Simulation summary

gallium aluminum antimonide (GaAl$_2$Sb$_3$), (11$\bar{2}$0)-oriented film, t$_{film}$ ≈ 9 Å, surface ∥ parent {110}_cubic, outermost Sb → As | DFT-PBE | calculated smallest direct gap 0.889 eV
ordered In$_{0.5}$Ga$_{0.5}$Se (P3m1), 2D form, 1 layer thick | HSE06@PBE | calculated smallest direct gap 2.454 eV
Mg$_3$SSe$_2$ (I$\bar{4}$m2), (100)-oriented surface, 6.2 Å thick layer | DFT-PBEsol | calculated smallest direct gap 2.748 eV
indium gallium nitride (In$_2$GaN$_3$) (P3m1), (11$\bar{2}$0)-oriented surface, 3.4 Å thick layer | DFT-PBE | calculated smallest direct gap 1.523 eV
layered hexagonal AlN, (11$\bar{2}$0)-oriented surface, 6.6 Å thick layer | HSE06@PBE | calculated smallest direct gap 3.224 eV; vs experimental value: AlN (F-43m): smallest direct gap = 5.93 eV (film, spectroscopic ellipsometry)
beta-GaN, (110)-oriented surface, 9.5 Å thick layer | GLLB-SC | calculated smallest direct gap 3.269 eV; vs experimental value: bulk GaN (cubic, F-43m): band gap = 3.3 eV
orthorhombic GeS (Pnma), sheet, 2 layers | HSE06@PBE | calculated smallest direct gap 2.120 eV; vs experimental value: bulk GeS (Pnma): smallest direct gap = 1.6 eV (single crystal, room-temperature absorption)
indium nitride (InN) (F$\bar{4}$3m), (110)-oriented surface, 8.8 Å thick layer | DFT-HSE06 | calculated smallest direct gap 1.229 eV; vs experimental value: bulk InN (zincblende, F-43m): band gap = 0.61 eV (direct)